r2SCAN0 gives InCsCl<sub>3</sub> (space group I4/m) (geometry optimized at the r²SCAN+rVV10 level) a theoretical minimum direct band gap of 3.53 eV. Measurements on it find an optical gap of 3.0 eV (charge-ordered distorted double perovskite, 300 K, optical absorbance).
r2SCANh gives Hg<sub>6</sub>Cs<sub>2</sub>S<sub>7</sub> (space group P4<sub>2</sub>nm) a theoretical minimum direct band gap of 1.45 eV. In experiments on Hg6Cs2S7 (P42nm), the band gap is 1.64 eV (direct).
DFT (PBE) gives HoPO4 (space group I41/amd) (remark: 4f levels left out) a theoretical minimum direct band gap of 5.91 eV.
r2SCAN+D3 gives bismuth tungsten oxide (space group Pca2<sub>1</sub>) a theoretical minimum direct band gap of 2.52 eV.
HSE06 with spin-orbit coupling gives caesium bismuth bromide (space group P-3m1) (geometry optimized at the r²SCAN+rVV10 level) a theoretical minimum direct band gap of 2.40 eV. As measured, Cs3Bi2Br9 (P-3m1) has an optical gap of 2.6 eV (trigonal layered perovskite derivative, powder, UV-vis diffuse reflectance).
GLLB-SC gives chalcopyrite zinc germanium diphosphide (single point on the r2SCAN geometry) a theoretical minimum direct band gap of 2.21 eV. Experimentally, it has a smallest direct gap of 2.34 eV (chalcopyrite, 298 K, at Gamma).
B3LYP gives PGO (space group P3) a theoretical minimum direct band gap of 4.20 eV. Experiment gives it a band gap of 3.2 eV (single crystal, approximate).
G₀W₀@r2SCAN predicts that chalcopyrite silver thioaluminate (single point on the r2SCAN geometry) has a theoretical minimum direct band gap of 3.44 eV. As measured, it has a band gap of 3.13 eV (chalcopyrite).
HSE06 hybrid DFT predicts that WAl<sub>6</sub>Ca<sub>4</sub>O<sub>16</sub> (space group I-43m) has a theoretical minimum direct band gap of 5.54 eV.
B3LYP gives NbCsB<sub>2</sub>O<sub>6</sub> (space group Pmn2<sub>1</sub>) a theoretical minimum direct band gap of 5.61 eV.
TASK gives cobalt diphosphide (space group P2<sub>1</sub>/c) (single point on the r2SCAN geometry) a theoretical minimum direct band gap of 0.63 eV. Experiment gives it a band gap of 0.34 eV (powder, temperature dependence of resistivity).
LC-ωPBE gives Ba<sub>6</sub>SbB<sub>3</sub>S<sub>12</sub> (space group P2<sub>1</sub>/c) (geometry optimized at the r²SCAN+rVV10 level) a theoretical minimum direct band gap of 8.14 eV.
optB86b-vdW gives CsCl-type caesium bromide a theoretical minimum direct band gap of 4.53 eV. Measurements on it find a band gap of 7.3 eV.
an optimally tuned hybrid with spin-orbit coupling predicts that SrCu2O2 (space group I41/amd) (on the r2SCAN structure) has a theoretical minimum direct band gap of 3.66 eV. In experiments on it, the band gap is 3.3 eV (298 K).
G₀W₀@r2SCAN gives NaSc(SeO3)2 (space group Pnma) (on the r2SCAN structure) a theoretical minimum direct band gap of 6.64 eV. Measurements on it find an optical gap of 5.5 eV (298 K, UV-vis diffuse reflectance).
r2SCANh gives ordoñezite (zinc antimonate) (single point on the r2SCAN geometry) a theoretical minimum direct band gap of 2.56 eV. When it is measured, the band gap is 3.31 eV (single crystal, 295 K, UV-vis absorption edge).
vdW-DF3-opt2 gives CaB4O7 (space group P21/c) a theoretical minimum direct band gap of 5.67 eV.
r2SCANh predicts that cobalt monoboride (space group Pnma) has a theoretical minimum direct band gap of 0.14 eV.
DFT-LDA predicts that ilmenite sodium metabismuthate (space group R-3) has a theoretical minimum direct band gap of 1.47 eV.
r2SCAN0 predicts that Ag2Nb(S2)(P2S6) (space group Pnma) has a theoretical minimum direct band gap of 3.67 eV.
revPBE+D3 gives Sr<sub>2</sub>V<sub>3</sub>O<sub>18</sub>Se<sub>5</sub> (space group Pnma) a theoretical minimum direct band gap of 1.25 eV.
r2SCANh gives LuCd4O(BO3)3 (space group Cm) a theoretical minimum direct band gap of 3.67 eV.
G₀W₀@r2SCAN gives trilead tetraoxide (space group P4<sub>2</sub>/mbc) (single point on the r2SCAN geometry) a theoretical minimum direct band gap of 2.59 eV.
an optimally tuned hybrid with spin-orbit coupling gives lithium orthothiogermanate (space group Pnma) (single point on the r2SCAN geometry) a theoretical minimum direct band gap of 4.71 eV. Experimentally, it has a band gap of 4.13 eV (orthorhombic).
G₀W₀@r2SCAN gives CdTbCsSe<sub>3</sub> (space group Cmcm) (geometry optimized at the r²SCAN+rVV10 level) (remark: 4f levels left out) a theoretical minimum direct band gap of 3.70 eV. Experiment gives it a band gap of 2.67 eV (single crystal, (010) face).
r2SCANh predicts that In<sub>2</sub>BaO<sub>4</sub> (space group P2<sub>1</sub>/c) has a theoretical minimum direct band gap of 2.66 eV. As measured, it has a band gap of 2.8 eV (monoclinic, powder, diffuse reflectance).
optB88-vdW gives calcium diiodide (space group P-3m1) a theoretical minimum direct band gap of 4.12 eV.
B3LYP predicts that stephanite (Ag<sub>5</sub>SbS<sub>4</sub>) (remark: it relaxed far from the starting structure) has a theoretical minimum direct band gap of 2.14 eV. Experiment gives Ag5SbS4 (Cmc21) a band gap of 1.62 eV (stephanite, powder, diffuse reflectance spectroscopy).
HSE06 hybrid DFT predicts that SnCs<sub>2</sub>P<sub>2</sub>Se<sub>6</sub> (space group P2<sub>1</sub>/c) (geometry optimized at the r²SCAN+rVV10 level) has a theoretical minimum direct band gap of 2.71 eV. In experiments on SnCs2P2Se6 (P21/c), the band gap is 2.06 eV (monoclinic).
G₀W₀@r2SCAN predicts that vacancy-ordered double perovskite cesium hexabromotellurate(IV) (geometry optimized at the r²SCAN+rVV10 level) has a theoretical minimum direct band gap of 3.76 eV.
an optimally tuned hybrid with spin-orbit coupling gives orthorhombic dicalcium germanide (single point on the r2SCAN geometry) a theoretical minimum direct band gap of 0.71 eV.
G₀W₀@HSE06 gives In<sub>3</sub>AgK<sub>2</sub>Se<sub>6</sub> (space group C2/c) (geometry optimized at the r²SCAN+rVV10 level) a theoretical minimum direct band gap of 2.74 eV.